Calculated properties

MgFe3Cr8O16 in P-4m2, No. 115
functional: r2SCAN+U
shear modulus: 70 GPa
Young's modulus: 187 GPa

(102)-oriented ZnBeO2 surface in I-42d, No. 122
functional: r2SCAN
surface energy: 1.3 J/m²

Ho2Pt8B in Pm, (001) surface
functional: r2SCAN
surface energy: 1.4 J/m²

(101)-oriented ZrMnSi surface in Pnma, No. 62
functional: r2SCAN+rVV10
work function: 3.7 eV

(11-20)-oriented GeSb3Se6 surface in R3, No. 146
functional: r2SCAN+rVV10
surface energy: 0.3 J/m²

CdIn5S8 in F-43m
functional: r2SCAN
resistivity at 300 K of a square wire 8 nm wide in r2SCAN, with any correction for spin-orbit coupling: 192.9 μΩ cm
Drude lifetime of the electrons at 300 K: 4.36 fs
phonon-limited resistivity at 77 K by Ziman's formula in r2SCAN, with any correction for spin-orbit coupling: 27.52 μΩ cm
plasma energy in r2SCAN: 2.70 eV
rise of the phonon-limited resistivity with temperature at 300 K in r2SCAN, with any correction for spin-orbit coupling: 0.357 % per K
ratio of the highest to the lowest resistivity by direction in r2SCAN, with any correction for spin-orbit coupling: 1.00

IrGe in Pnma, No. 62
functional: r2SCAN+rVV10
density: 14.23 g/cm³
energy above competing phases: -16 meV/atom
cohesive energy: 6.16 eV/atom
states at Fermi level: 0.51 per eV per atom

chalcopyrite CuAlS2 in I-42d
functional: Boltzmann equation in r2SCAN
share of the lattice thermal conductivity that is tunnelling between modes at 300 K by the Boltzmann equation in r2SCAN: 1.81 %
ratio of the best direction's lattice thermal conductivity to the worst's at 300 K by the Boltzmann equation in r2SCAN: 1.03
lattice thermal conductivity in its worst direction at 300 K by the Boltzmann equation in r2SCAN: 6.90 W/(m K)
mean width of the phonons, as a share of their frequency, in r2SCAN at 300 K: 2.4 %
mean lattice thermal conductivity in r2SCAN at 300 K: 7.05 W/(m K)

MgF2 in Pa-3
functional: r2SCAN
formation energy: -3.8 eV per atom
measured: MgF2 (P42/mnm): formation enthalpy -3.883 eV/atom (298 K, fluorine bomb calorimetry)

MgAlCrS4 in Pnma
functional: r2SCAN+rVV10
volume: 19 Å³ per atom

orthorhombic antiperovskite Ba3GeO
functional: HSE06
calculated band gap: 0.6 eV
measured: band gap 0.58 eV (orthorhombic inverse perovskite, ceramic, 300 K, diffuse reflectance)

AlB2 in P6/mmm, No. 191
functional: r2SCAN, for the best-conducting or the mean polarisation
photon energy at which transitions between bands give an ε2 of 1 for the best-conducting or the mean polarisation: 3.80 eV
energy of the lowest plasmon for the best-conducting or the mean polarisation: 3.10 eV

Ti2VO5 in C2/c, No. 15
functional: r2SCAN+U with independent particles and r2SCAN+U's gap
spread of the onset of absorption between polarisations: 0.13 eV
electronic permittivity by independent particles: 10.30
absorption coefficient at 589 nm: 14.75 per μm
limiting solar efficiency of a film 50 nm thick: 12.3 %

MoNi5Cu2 in I4/mmm, No. 139
functional: r2SCAN
shear modulus: 86 GPa
Young's modulus: 229 GPa

VWO4 in C2/m
functional: Boltzmann equation in r2SCAN+U
share of the lattice thermal conductivity that is tunnelling between modes at 300 K by the Boltzmann equation in r2SCAN+U: 3.19 %
mean width of the phonons, as a share of their frequency, at 300 K by the Boltzmann equation in r2SCAN+U: 1.36 %

ZnBeGe2N4 in Pc, temperature: 900, bands: hse06, carriers: electrons, doping: 19
functional: strained cells' stresses (r2SCAN)
longitudinal modulus, as AMSET was given it: 363 GPa

quadruple perovskite LaCu3Cr4O12
functional: Boltzmann equation in r2SCAN+U
mean width of the phonons, as a share of their frequency, at 300 K by the Boltzmann equation in r2SCAN+U: 0.54 %

(11-20)-oriented Cu2HfGa surface in P6_3/mmc, No. 194
functional: PBEsol
work function: 4.7 eV

BaCr2O6 in Cmcm, No. 63
functional: r2SCAN+U
free path beyond which half of the heat is carried at 300 K by the Boltzmann equation in r2SCAN+U: 3.2 nm
share of the heat-carrying phonons' scattering that is by four-phonon collisions at 300 K by the Boltzmann equation in r2SCAN+U: 16.9 %

pyrochlore La2Hf2O7, gap: HSE06, wavelength: 589, thickness: 500
functional: r2SCAN with independent particles and HSE06's gap
spread of the onset of absorption between polarisations: 0.00 eV
absorption coefficient at 589 nm: 0.00 per μm
limiting solar efficiency of a film 500 nm thick: 0.0 %
electronic permittivity by independent particles: 4.00
Abbe number: 45.5

BaMg2Se3 in Cmcm, No. 63
functional: r2SCAN+rVV10
formation energy: -1.7 eV per atom

Sc2HfO5 in Cmcm, No. 63, gap: G0W0, wavelength: 355, thickness: 500
functional: r2SCAN
calculated Kane energy of the transition across the least direct gap: 0.68 eV

Cu2CdSiSe4 in I-42m, No. 121, temperature: 300, bands: hse06, carriers: holes, doping: 19
functional: r2SCAN's bands fitted to HSE06's (with spin-orbit coupling)
band gap of the bands used, in HSE06 with spin-orbit coupling: 1.45 eV

(10-11)-oriented Nb3GaC2 surface in P6_3/mmc, No. 194
functional: r2SCAN
surface energy: 2.2 J/m²